Computed values

Task: estimate the DFT (PBEsol) result for Pt<sub>2</sub>CuAl<sub>6</sub> (P-3m1) (remark: without LO-TO splitting).
Answer: highest Γ-point phonon frequency 301 cm-1

Task: estimate the PBE0@PBE result for LiMgAs (F-43m).
Answer: calculated E<sub>g</sub> 2.57 eV

Q: What does PET-OMat-S (machine-learned potential) give for LaYPtPd (F-43m)?
A: The bulk modulus K is 87 GPa.

Task: estimate the DFT-LDA result for In<sub>2</sub>AlP<sub>2</sub>As (P3m1) (-4.5% biaxial (0001) strain at constant perpendicular cell length).
Answer: calculated min. direct gap 1.070 eV

Q: What does PET-OMat-S (machine-learned potential) give for AuCu<sub>3</sub> (Pmmm)?
A: The bulk modulus K is 141 GPa.
In the lab, AuCu3 (phase not stated) shows a bulk modulus of 151.8 GPa (300 K, cubic, from single-crystal elastic constants).

Q: What does HSE06 hybrid DFT give for TeS2 (C2) (at 3 GPa)?
A: The calculated E<sub>g</sub> is 1.48 eV.

Task: estimate the GW (G₀W₀@PBE) result for HfSi<sub>5</sub>C<sub>6</sub> (R3) (+3% biaxial (0001) strain at constant perpendicular cell length).
Answer: calculated E<sub>g</sub> 2.10 eV

Q: What does DFT-LDA give for YTiWIr<sub>2</sub> (I-4m2) (remark: doubtful: it includes the strain energy of another functional's geometry)?
A: The ΔH<sub>f</sub> is -0.49 eV/atom.

Task: estimate the HSE06 hybrid DFT result for LuZnGa<sub>2</sub> (P4/mmm) (remark: without LO-TO splitting).
Answer: highest Γ-point phonon frequency 186 cm-1

Task: estimate the HSE06 hybrid DFT result for kesterite Cu<sub>2</sub>ZnSnS<sub>4</sub>.
Answer: unit-cell parameter a 5.453 Å, lattice parameter c 10.87 Å, mass per unit volume 4.513 g/cc, mean nearest-neighbour distance 2.345 Å, shortest Cu nearest-neighbour distance 2.330 Å and longest Cu–neighbour distance in the first coordination sphere 2.337 Å
As measured, it has a = 5.424, c = 10.861 Å (kesterite) and a density of 4.56 g/cm³ (kesterite).

Q: What does r2SCAN meta-GGA give for Ga3Al2AsSb4 (R3m) (-2.4% uniaxial strain along [0001], other dimensions held) (remark: doubtful: the gap is so narrow that the bands may be crossed or inverted)?
A: The calculated min. direct gap is 0.096 eV.

Task: estimate the DFT (PBEsol) result for rutile GeO<sub>2</sub> (uniaxially strained by -0.8% along [001]).
Answer: calculated E<sub>g</sub> 1.66 eV
In the lab, unstrained GeO2 (rutile, P42/mnm) shows a band gap of 4.68 eV (10 K, optical absorption).